DFT results

KNaSb₂S₄ (space group No. 13) / r2SCAN+rVV10 / V/N 26 A^3/atom
NaScS₂ (space group No. 166) / DFT-r2SCAN / V/N 20 A^3/atom
MgNiAs (space group No. 62) / DFT-r2SCAN / V/N 16 A^3/atom
ScAlCO (space group No. 166) / r2SCAN+rVV10 / V/N 12 A^3/atom [measured: volume = 11.55 Å³/atom (293 K, diffraction)]
LiVN₂ (space group No. 122) / DFT-r2SCAN / V/N 11 A^3/atom
CaSmCuCoO₆ (space group No. 146) / DFT-r2SCAN / V/N 11 A^3/atom
CaZnNI (space group No. 51) / DFT-r2SCAN / V/N 26 A^3/atom
TaO₂I (space group No. 63) / optB86b-vdW / V/N 19 A^3/atom
Ba₂C₆As (space group No. 164) / r2SCAN+rVV10 / V/N 17 A^3/atom
NaAlBr₄ (space group No. 19) / r2SCAN+rVV10 / V/N 30 A^3/atom
ThAsH (space group No. 129) / DFT-PBE / V/N 18 A^3/atom
Na₅O₂Cl (space group No. 160) / r2SCAN+rVV10 / V/N 16 A^3/atom
AgBiI₄ (space group No. 74) / r2SCAN+rVV10 / V/N 38 A^3/atom
BaLaBiSeS₃ (space group No. 62) / DFT-r2SCAN / V/N 28 A^3/atom
Au4SnSb3 (space group Imm2) / DFT-r2SCAN / V/N 24 A^3/atom
Ra2BiSbO6 (space group Fm-3m) / DFT-HSE06 / V/N 16 A^3/atom